1. Zr4CrZn3 (P4/mmm), (110) face, 11.6 Å thin film: DFT-LDA work function φ 3.6 eV
2. Pb3Sn2S2Se3 (R3m), (11-20) surface, 8.4 Å film: r²SCAN+rVV10+SOC (remark: doubtful: it includes the strain energy of another functional's geometry) surface energy per unit area 0.3 J/m2
3. In5Ga2Sn4 (C2/m), neutral Ga-site vacancy (VGa), supercell size: 33 atoms: r2SCAN meta-GGA average outward breathing displacement of the defect's nearest neighbours -0.132 Å, largest displacement magnitude among host-lattice atoms 0.752 Å
4. Mg3AuAg2 (P4/mmm), (110) face, 9.3 Å thin film: HSE06 hybrid DFT theoretical band-gap energy 0.0 eV
5. PdNiIn3 (P-3m1): r²SCAN+rVV10 formation enthalpy -0.4 eV atom⁻¹
6. CdSn4Te5 (I4): PET-OMAD-S (machine-learned potential) formation enthalpy -0.3 eV atom⁻¹
7. tetragonal Pt3Al (P4/mbm): r2SCAN meta-GGA cell parameter a 5.473 Å, c 7.876 Å; vs experiment: a = 5.465, c = 7.804 Å (GaPt3 type, powder XRD with LaB6 standard)
8. Ir4Pt5 (I4/mmm): r2SCAN meta-GGA cell parameter a 8.286 Å, c 3.889 Å